DFT results

crystal, space group, measured, functional, average volume per atom [Å³/atom]
hexagonal Ga₂InNi₃, No. 191, -, r2SCAN, 14.8
orthorhombic PtSrAs₂, No. 63, -, r2SCAN, 22.1
orthorhombic MnBeCa₂O₅, No. 36, -, r2SCAN+U, 10.6
tetragonal Ni₁₄CrAs, No. 123, -, r2SCAN, 10.8
monoclinic La₂RaF₈, No. 12, -, r2SCAN, 16.5
rhombohedral Os₃CeTl₂O₁₂, No. 166, -, r2SCAN, 15.6
rhombohedral ScLuN₂, No. 166, -, r2SCAN, 12.3
monoclinic AgPd₆As, No. 12, -, r2SCAN, 15.4
MgAgZnAl, F-43m, -, r2SCAN, 16.5
Tl2PbOsO6, R-3, -, r2SCAN, 15.4
tetragonal Ti₂Ra₃S₇, No. 139, -, r2SCAN+rVV10, 24.9
trigonal Mg₂CaS₃, No. 164, -, r2SCAN, 19.4
trigonal Bi₂Ag₂YbCa, No. 156, -, r2SCAN+rVV10, 25.8
LaZnGa4, Cmcm, -, r2SCAN, 19.7
rhombohedral Pu₃ScTl₃S₈, No. 166, -, r2SCAN+rVV10, 27.2
tetragonal PtRh₄Nb₅, No. 123, -, r2SCAN, 15.7
Cu14ZnGe, Amm2, -, r2SCAN, 11.8
tetragonal CoYSiN, No. 129, -, r2SCAN, 13.5
orthorhombic Au₂NiTe₂, No. 72, -, r2SCAN, 21.0
monoclinic HoDyTl₂Se₄, No. 10, -, r2SCAN+rVV10, 28.2
tetragonal Al₂Au₂Ca, No. 139, -, r2SCAN, 20.2
tetragonal Co₃Fe₂Mn, No. 123, -, r2SCAN, 11.5
orthorhombic Hf₂SrS₄, No. 63, -, r2SCAN, 21.1
Heusler FeCo₂Ge, No. 225, -, r2SCAN, 11.6
Fr3CoBr5, I4/mcm, -, r2SCAN+U+rVV10, 39.5
tetragonal Sn₃Ag₄MgLa₂, No. 115, -, r2SCAN, 24.2
monoclinic C₁₇H₁₃NO₄, No. 4, -, r2SCAN+rVV10, 9.4
cubic IrFeMnV, No. 216, -, r2SCAN, 13.1
tetragonal AgLa₄, No. 139, -, r2SCAN, 34.3
MoTe2, Pmn21, MoTe2 (P63/mmc): volume 24.96 Å³/atom (diffraction), r2SCAN+rVV10, 26.0
orthorhombic Cu₂GeTe₂S, No. 44, -, r2SCAN, 23.8
monoclinic ZnV₃P₄O₁₄, No. 14, -, r2SCAN+U, 10.9